{"formula": "Cu2WS4", "case": "sheet, +2% biaxial strain in its plane", "xc": "rev-vdW-DF2", "ionisation energy [eV]": 5.85}
{"formula": "GeSi4C", "sg": "P3m1, No. 156", "xc": "vdW-DF-cx", "calculated VBM–CBM gap [eV]": 0.00}
{"formula": "copper (Cu)", "xc": "optB88-vdW", "atomic volume [Å^3/atom]": 12.2, "measured": "volume 11.49 Å³/atom (180 K, diffraction)"}
{"formula": "ordered In0.75Ga0.25Se", "sg": "P3m1, No. 156", "xc": "PBE+D3(BJ)", "atomic volume [Å^3/atom]": 28.2}
{"formula": "ordered VSe0.5S0.5", "sg": "C2/m, No. 12", "xc": "PET-MAD-S 1.6 (machine-learned potential)", "lowest zone-center optical phonon frequency (negative if imaginary) [1/cm]": -144.4}
{"formula": "antifluorite Li2Te", "sg": "Fm-3m", "case": "-4.5% uniaxial strain along [001], other dimensions held", "xc": "DFT-PBEsol", "mean NN distance [Å]": 2.751, "shortest Li–neighbor distance in the first coordination shell [Å]": 2.751, "maximum first-shell bond length around lithium [Å]": 2.751}
{"formula": "Ni3Cu", "sg": "I4/mmm, No. 139", "xc": "DFT-PBE", "density of states N(E) averaged over approximately E_F ± 0.2 eV [states/eV per atom]": 1.252, "average Fermi velocity [10⁵ m/s]": 2.122, "electron spin polarization in an energy window around E_F [%]": -68.03, "maximum local spin moment [μB]": 0.559, "E − E(R-3m) [meV per atom]": 14.02}
{"formula": "GeZrO4", "sg": "Pmmn", "xc": "WC", "electron effective mass [m_e]": 0.29}
{"formula": "ordered Cs0.75Rb0.25F", "sg": "Cmmm, No. 65", "case": "+1.5% uniaxial strain along [100], other dimensions held", "xc": "PBE0@PBE", "calculated VBM–CBM gap [eV]": 7.94}
{"formula": "ReNBr", "sg": "P-6m2, No. 187", "xc": "rVV10", "atomic volume [Å^3/atom]": 14.9}
{"formula": "ordered W0.75Mo0.25O3", "sg": "I4mm, No. 107", "xc": "revPBE", "remark": "doubtful: it includes the strain energy of another functional's geometry", "enthalpy of formation [eV/atom]": -1.93}
{"formula": "Mg5ZnO6", "sg": "Amm2, No. 38", "xc": "DFT-r2SCAN", "enthalpy of formation [eV/atom]": -2.69}
{"formula": "WNbS3Se", "case": "2D sheet, +1.5% uniaxial strain in its plane, at right angles to a shortest lattice vector", "xc": "DFT-r2SCAN", "remark": "doubtful", "work function Φ [eV]": 6.01}
{"formula": "Ge4S2SeTe", "sg": "Pm", "case": "+2% biaxial strain in the (001) plane", "xc": "GW (G0W0@PBE)", "calculated VBM–CBM gap [eV]": 1.16}
{"formula": "In2Ga2S2TeSe", "sg": "P3, No. 143", "xc": "PET-MAD-S 1.6+D3(BJ) (machine-learned potential)", "enthalpy of formation [eV/atom]": -0.61}
{"formula": "Mg2SnSiN4", "sg": "I-4", "case": "-1% biaxial strain in the (001) plane", "xc": "DFT-PBEsol", "cell length a [Å]": 4.664, "unit-cell parameter c [Å]": 8.920, "density [g/cm³]": 4.304, "mean NN distance [Å]": 1.881, "shortest N–neighbor distance in the first coordination shell [Å]": 1.764, "maximum first-shell bond length around nitrogen [Å]": 1.764}